Calculated properties

Formula	Symmetry	Case	experimental value	Method	Computed band gap [eV]
Au₃Cu	Pm-3m	-	band gap 0 eV (ordered L1_2, metallic, no gap)	LDA	0.0
Na₄BN₂Cl	P4/mmm	using the Cu₄BN₂Cl cell parameters	-	HSEsol	1.3
ordered K₀.₅Na₁.₅Ga₃	I4mm	biaxially strained by +3% in the (001) plane	-	PBEsol	0.0
ordered Sn₀.₅Ge₁.₅Pb	I-4m2	-	-	PBEsol	0.0
HfAgGe	I4/mmm	-	-	PBE	0.0
Nb₂MoCN₂	P3m1	-	-	PBE	0.0
valentinite (Sb₂O₃)	-	-	optical gap 3.3 eV (orthorhombic)	HSE03	2.6
MoSeTe	P-6m2	-	-	PBEsol	0.3
alpha-NiS	-	biaxially strained by +3.6% in the (0001) plane	unstrained NiS (hexagonal NiAs-type, low-temperature phase, P63/mmc): band gap 0.15 eV (single crystal, optical reflectivity)	AM05	0.0
LiAg₂	P2/m	-	-	LDA	0.0
Li2ThN2	P-3	at 9 GPa	-	HSEsol	3.1
B2AlP2As	P3m1	-	-	GW (G₀W₀@PBE)	1.3